NaCl-type KBr
functional: r2SCAN
average volume per atom: 36.1 Å³/atom
expt.: volume 35.94 Å³/atom (diffraction)

SnSrTi2O6 in P4/mmm
functional: PBE
remark: doubtful
harmonic mean of the directional hole effective masses: 0.851 m_0